Calculated properties

[DFT (r2SCAN)] V2Mn3Al (P-3m1, No. 164), NSP calculation: theoretical band gap = 0.00 eV
[DFT (r2SCAN)] W3Ge (P42/nbc, No. 133), NSP calculation: theoretical band gap = 0.00 eV
[hybrid DFT (HSE06)] Ag2Th2N2TeSe (P4/nmm, No. 129): theoretical band gap = 1.34 eV
[G0W0 with spin-orbit coupling] Ge3Ir2Te3 (R-3, No. 148): theoretical band gap = 1.34 eV
[DFT (r2SCAN)] Cu3NbO4 (P63): theoretical band gap = 1.90 eV
[DFT (PBEsol)] MnP-type platinum monogermanide (Pnma, No. 62): theoretical band gap = 0.00 eV [lab value: band gap 0 eV (a metal, no gap)]
[r2SCAN+rVV10] Y2PtSe4 (P-1, No. 2): theoretical band gap = 0.94 eV
[G0W0 with spin-orbit coupling] LiBi2VO6 (Cc): theoretical band gap = 3.84 eV
[r2SCAN+U] Mo2O3 (dimolybdenum trioxide) (Immm, No. 71): theoretical band gap = 3.06 eV
[hybrid DFT (HSE06)] CrRh3O6 (R3): theoretical band gap = 2.80 eV
[r2SCAN+rVV10] AgGeSb2 (Cc, No. 9): theoretical band gap = 0.00 eV
[DFT (r2SCAN)] Ba5CAs2 (P21, No. 4): theoretical band gap = 0.16 eV
[hybrid DFT (HSE06)] W5O2N6 (P63mc, No. 186): theoretical band gap = 0.34 eV
[r2SCAN+rVV10] Au2Sc2SnS4 (Cm): theoretical band gap = 0.00 eV
[DFT (r2SCAN)] YCo3Ti2N4 (Amm2, No. 38): theoretical band gap = 0.00 eV
[DFT (r2SCAN)] La8Ag35In13 (Pm, No. 6), NSP calculation: theoretical band gap = 0.00 eV
[DFT (r2SCAN)] Ti5Co2Pd13 (C2/m, No. 12): theoretical band gap = 0.00 eV
[r2SCAN+rVV10] BiRuF7 (P21/c): theoretical band gap = 0.70 eV
[hybrid DFT (HSE06)] Bi2Tc2O7 (Ima2, No. 46): theoretical band gap = 2.26 eV
[hybrid DFT (HSE06)] MgV2O5 (Cmcm, No. 63): theoretical band gap = 3.82 eV
[hybrid DFT (HSE06)] chalcopyrite zinc germanium diarsenide: theoretical band gap = 1.12 eV [lab value: band gap 1.16 eV (chalcopyrite)]
[DFT (r2SCAN)] Li2MnGe (I4/mmm, No. 139): theoretical band gap = 0.00 eV
[hybrid DFT (HSE06)] CaPtW3O12 (R-3, No. 148): theoretical band gap = 3.76 eV
[r2SCANh] CsNaLaTaO5 (P4/nmm): theoretical band gap = 5.08 eV
[hybrid DFT (HSE06)] Ce3HfO8 (Pm-3m, No. 221): theoretical band gap = 3.53 eV
[hybrid DFT (HSE06)] Li5CoO4 (P2/c, No. 13): theoretical band gap = 3.71 eV
[r2SCAN+U+rVV10] BiNi2TiO6 (Pbcn, No. 60): theoretical band gap = 0.11 eV
[DD-RSH-CAM with spin-orbit coupling] Rb3Y2(AsO4)3 (C2/c, No. 15): theoretical band gap = 8.34 eV
[DFT (r2SCAN)] CuFeSe2 (copper iron diselenide) (P-42m, No. 111): theoretical band gap = 0.27 eV
[DFT (r2SCAN)] Sr5ZnSb4 (R3, No. 146), NSP calculation: theoretical band gap = 0.33 eV
[DFT (r2SCAN)] Fe2Pd3CuZn2Al4 (P-3m1, No. 164): theoretical band gap = 0.00 eV
[hybrid DFT (HSE06)] CsGaTe2 (I-42d, No. 122): theoretical band gap = 2.07 eV